{"compound": "monoclinic ordered Mg₀.₅Zn₀.₅H₂O₂", "space_group": "No. 10", "system": "-1.2% (100) biaxial strain", "method": "PBE+D4", "average volume per atom [A^3/atom]": 8.1}
{"compound": "tetragonal scandium orthoniobate", "space_group": "No. 115", "method": "SevenNet-0 (machine-learned potential)", "average volume per atom [A^3/atom]": 10.7}
{"compound": "B1 ferrous oxide", "method": "DFT (PBEsol)", "average volume per atom [A^3/atom]": 9.6, "lab value": "volume = 10.12 Å³/atom (298 K, diffraction)"}
{"compound": "orthorhombic bismuth scandium oxide", "space_group": "No. 62", "method": "SevenNet-l3i5+D3(BJ) (machine-learned potential)", "average volume per atom [A^3/atom]": 13.0, "lab value": "BiScO3 (C2): volume = 13.73 Å³/atom (diffraction)"}
{"compound": "trigonal Ta₃VTe₈", "space_group": "No. 156", "method": "PBE+D3(BJ)", "average volume per atom [A^3/atom]": 25.0}
{"compound": "rhombohedral ordered Sc₀.₅In₀.₅N", "space_group": "No. 166", "method": "PET-OMat-S+D3(BJ) (machine-learned potential)", "average volume per atom [A^3/atom]": 12.0}
{"compound": "orthorhombic GaAl₂P₃", "space_group": "No. 36", "system": "Cmc21 configuration, 33% heteroatomic pairs", "method": "MACE-MPA-0 (machine-learned potential)", "average volume per atom [A^3/atom]": 20.9}
{"compound": "Mg2ZnO3", "space_group": "C2/m", "system": "-3% biaxial strain in the (001) plane", "method": "PET-MAD-S 1.6+D3(BJ) (machine-learned potential)", "average volume per atom [A^3/atom]": 8.9}
{"compound": "monoclinic ordered W₀.₅Mo₀.₅O₂", "space_group": "No. 8", "system": "under 2 GPa", "method": "rev-vdW-DF2", "average volume per atom [A^3/atom]": 11.0}
{"compound": "PtNi3Si4", "space_group": "Pm", "system": "at 7.5 GPa", "method": "DFT-LDA", "average volume per atom [A^3/atom]": 11.9}
{"compound": "orthorhombic TiCoCu", "space_group": "No. 74", "method": "EAM (force field)", "average volume per atom [A^3/atom]": 13.3}
{"compound": "tetragonal PbTiO₂Se", "space_group": "No. 123", "method": "MACE-MPA-0 (machine-learned potential)", "average volume per atom [A^3/atom]": 16.7}
{"compound": "KSbO2S", "space_group": "P4mm", "method": "DFT (PBE)", "average volume per atom [A^3/atom]": 19.7}
{"compound": "westerveldite (iron monoarsenide)", "system": "+0.75% (100) biaxial strain", "method": "SevenNet-l3i5 (machine-learned potential)", "average volume per atom [A^3/atom]": 13.5, "lab value": "unstrained FeAs (Pnma): volume = 13.81 Å³/atom (diffraction)"}
{"compound": "high-temperature clinoenstatite (MgSiO3)", "space_group": "C2/c", "method": "DFT (PBE)", "average volume per atom [A^3/atom]": 11.1, "lab value": "MgSiO3 (Pbca): volume = 10.41 Å³/atom (diffraction)"}
{"compound": "Rh", "space_group": "Fm-3m", "method": "LAK", "average volume per atom [A^3/atom]": 14.5, "lab value": "volume = 13.75 Å³/atom (diffraction)"}
{"compound": "B2AsSb", "space_group": "P-4m2", "system": "+1% biaxial strain in the (001) plane", "method": "MACE-MPA-0+D3(BJ) (machine-learned potential)", "average volume per atom [A^3/atom]": 15.8}
{"compound": "trigonal Ga₃N₂Sb", "space_group": "No. 156", "method": "PET-OMat-S (machine-learned potential)", "average volume per atom [A^3/atom]": 16.8}
{"compound": "trigonal MgZn₂Te₃", "space_group": "No. 156", "method": "DFT (PBE)", "average volume per atom [A^3/atom]": 31.2}
{"compound": "α-PbO2", "space_group": "Pbcn", "system": "+1% biaxial strain in the (100) plane", "method": "DFT (PBEsol)", "average volume per atom [A^3/atom]": 13.8, "lab value": "unstrained PbO2 (Pbcn): volume = 13.49 Å³/atom (diffraction)"}
{"compound": "trigonal ordered Si₀.₅Sn₀.₅", "space_group": "No. 156", "method": "GFN1-xTB (tight binding)", "average volume per atom [A^3/atom]": 27.0}
{"compound": "LuHf2Zr", "space_group": "Pmm2", "method": "DFT (PBE)", "average volume per atom [A^3/atom]": 23.8}
{"compound": "rhombohedral ordered Hg₀.₄Mg₀.₆S₀.₈Se₀.₂", "space_group": "No. 160", "method": "WC", "average volume per atom [A^3/atom]": 25.0}
{"compound": "cubic iron palladium", "space_group": "No. 221", "method": "MACE-MPA-0 (machine-learned potential)", "remark": "not the ground state", "average volume per atom [A^3/atom]": 14.4}